| crystal | symmetry | case | functional | remark | result | measured |
|---|---|---|---|---|---|---|
| LaPt2Zn4 intermetallic | P42/mnm, No. 136 | - | TM | - | density of states within about 0.4 eV of the Fermi energy 0.387 states/eV per atom | - |
| TaMoS3Te | Pm, No. 6 | neutral vacant S site (VS) (site 6 of 6), 24-atom supercell, referenced to the pure elements | SevenNet-l3i5 (machine-learned potential) | doubtful: it includes the strain energy of another functional's geometry | formation enthalpy 2.5 eV | - |
| wurtzite InAs | P63mc, No. 186 | Ta on the In site (TaIn), dopant: Ta, 4.17% | PBEsol+SOC | doubtful: the moment doesn't fit the electron count, so bands are partly filled on this k-mesh | total magnetization of the cell 1.727 μ_B; largest local magnetic moment (spin contribution) 0.852 μ_B; maximum magnitude of the site-projected orbital moment 0.152 μ_B | - |
| lithium nitride (LiN3) | C2/m, No. 12 | Na on the Li site (NaLi), 1 out of 12 | r2SCAN meta-GGA | - | unit-cell parameter a 5.605 angstrom; b lattice parameter 3.322 angstrom; c-axis lattice parameter 4.886 angstrom; ⟨d⟩ from the doped site to its 6 NNs 2.395 angstrom; relative change in volume per atom 2.626 % | - |
| strontium zinc antimonide (Sr2ZnSb2) | Ibam, No. 72 | Ge on the Sb site (GeSb), 1 out of 12 | DFT (PBEsol) | doubtful: it relaxed to a cell whose proportions differ from the given one's by over 8% | energy of substitution 1.3 eV | - |
| B4P3Sb | Amm2, No. 38 | neutral vacant P site (VP) (site 1 of 2), simulation box of 64 atoms | HSE06 hybrid DFT | doubtful: the moment doesn't fit the electron count, so bands are partly filled on this k-mesh | calculated electronic gap between occupied and empty levels 0.000 eV; total magnetization of the cell 0.750 μ_B; largest local magnetic moment (spin contribution) 0.172 μ_B | - |
| Nb3Ni intermetallic | Pm-3n, No. 223 | neutral vacant Ni site (VNi), simulation box of 32 atoms | r2SCAN meta-GGA | - | mean outward displacement of first-shell atoms from the defect site 0.004 angstrom; maximum host-atom displacement 0.027 angstrom | - |
| SrZnAsF(100) surface | P4/nmm, No. 129 | film 8.1 angstroms in thickness | HSE06 hybrid DFT | - | CBM depth below vacuum 2.3 eV | - |
| Ta3NbO10 | Pm | - | r2SCAN meta-GGA | - | ρ 5.466 g/cc; average nearest-neighbor distance ⟨d_NN⟩ 1.859 angstrom; unit-cell parameter a 5.627 angstrom; b lattice parameter 3.564 angstrom; c-axis lattice parameter 12.05 angstrom; β angle of the conventional unit cell 90.02 degrees | - |
| chalcopyrite CuInS2 | I-42d, No. 122 | Nb on the In site (NbIn), 1 out of 8 | r2SCAN+D3(BJ)-ATM | - | energy of substitution 0.4 eV | - |
| Ga2SbBi | P-4m2, No. 115 | Ge on the Bi site (GeBi), 1 out of 8 | PET-OMAD-S (machine-learned potential) | - | energy of substitution 0.0 eV | - |
| ordered Na0.75Li0.25N3 | C2/m, No. 12 | - | r2SCAN meta-GGA | - | average bond length from Li to its 6 closest atoms 2.325 angstrom; average bond length from Na to its 6 closest atoms 2.449 angstrom | - |
| Fr5Br4I | Immm | (100) surface, 7.9 Å film | TASK | - | IP 5.3 eV | - |
| NiPt7Al4 intermetallic | Pm, No. 6 | - | EAM (force field) | doubtful: it relaxed to a cell whose proportions differ from the given one's by over 8% | G_H 59.85 GPa; modulus of elasticity (Hill average) 164.4 GPa; highest Γ-point phonon frequency of the simulation cell 303.2 cm⁻¹; enthalpy of mixing ΔH_mix from the Pnma end members Ni2Al and Pt2Al -26.06 meV/atom; polycrystalline Poisson's ratio ν (Hill average) 0.373; polycrystalline longitudinal elastic wave velocity v_l 4.530 km s⁻¹ | - |
| cesium gold cadmium selenide (CsAuCdSe2) | C2/m, No. 12 | neutral vacant Se site (VSe), 30-atom supercell, referenced to the pure elements | mBEEF | doubtful: it includes the strain energy of another functional's geometry | formation enthalpy 1.8 eV | - |
| La2Se2HF | P-6m2 | - | r2SCAN meta-GGA | - | unit-cell parameter a 4.182 angstrom; c-axis lattice parameter 8.149 angstrom | - |
| Al3PAs2 | Cmc21, No. 36 | - | SevenNet-0 (machine-learned potential) | - | Debye temperature Θ_D from the average sound velocity 390.6 K | - |
| L12-ordered Au3Cu | - | - | WC | doubtful: it includes the strain energy of another functional's geometry | heat of formation 0.0 eV per atom | Au3Cu (phase not stated): formation enthalpy -16.1 kJ/mol (298 K) |
| lead cadmium selenide (PbCd2Se3) | C2/c, No. 15 | neutral vacant Cd site (VCd) (site 1 of 2), simulation box of 36 atoms | rev-vdW-DF2 | - | calculated electronic gap between occupied and empty levels 0.000 eV | - |
| CaGa3Al intermetallic | I4mm, No. 107 | - | HSE06 hybrid DFT | doubtful: it includes the strain energy of another functional's geometry | heat of formation -0.3 eV per atom | - |
| VNi3 intermetallic | P63/mmc, No. 194 | - | MEAM (force field) | - | atomic volume 12 Å³/atom | VNi3 (I4/mmm): volume 11.14 Å³/atom (diffraction) |
| Ti5MnIr6 intermetallic | P2/m, No. 10 | Hf on the Ti site (HfTi) (next to 8 Ir and 4 Ti), 1 out of 10 | PET-OMat-S (machine-learned potential) | not the ground state | energy of substitution 0.0 eV | - |
| barium cobalt nickel phosphide (BaCoNiP2) | - | (100)-oriented film, thickness ~8 Å, Ca replacing the outermost Ba atoms | DFT (PBEsol) | - | average nearest-neighbor distance ⟨d_NN⟩ 2.335 angstrom; vertical height h between the lowest and highest atoms 5.972 angstrom; minimum distance d_min from a substitution site to any atom in the rest of the slab 2.993 angstrom | - |
| ScAuIn intermetallic | P-6m2, No. 187 | (11-20) surface, film 9.3 angstroms in thickness | r2SCAN meta-GGA | - | density of states within about 0.2 eV of the Fermi energy 0.915 states/eV per atom | - |
| Y2CoNi3Ga4 intermetallic | P-4m2, No. 115 | neutral vacant Ga site (VGa) (site 1 of 3), simulation box of 30 atoms | r2SCAN meta-GGA | - | density of states within about 0.4 eV of the Fermi energy 0.597 states/eV per atom | - |
| scandium sulfide (Sc2S) | P4/nmm, No. 129 | neutral interstitial O atom (O(i)), S-rich environment, 24 atoms per supercell | DFT (PBEsol) | - | formation enthalpy -5.6 eV | - |
| Ni8Sb | I4/mmm | (101) surface, 12.9 Å film | HSE06 hybrid DFT | - | magnetization M 0.7 μ_B/atom | - |
| Hf4C2AsTe | P-6m2, No. 187 | - | HSE12s | - | density of states within about 0.2 eV of the Fermi energy 0.246 states/eV per atom | - |
| lithium iridium silicide (Li2IrSi3) | P63/mmc, No. 194 | (10-10) surface, film 4.3 angstroms in thickness | DFT (PBEsol) | doubtful | density of states within about 0.2 eV of the Fermi energy 0.397 states/eV per atom | - |
| sodium selenide (NaSe2) | I-42d, No. 122 | Sr on the Na site (SrNa) (site 1 of 2), 1 out of 16 | DFT-LDA | doubtful: it includes the strain energy of another functional's geometry | energy of substitution -1.7 eV | - |
| In4AlGaAs2Sb4 | C222, No. 21 | - | PET-OMAD-S (machine-learned potential) | - | Debye temperature Θ_D from the average sound velocity 206.4 K | - |
| Na2AlScSe4 | P2/m | - | DFT (PBEsol) | - | calculated energy gap 0.8 eV | - |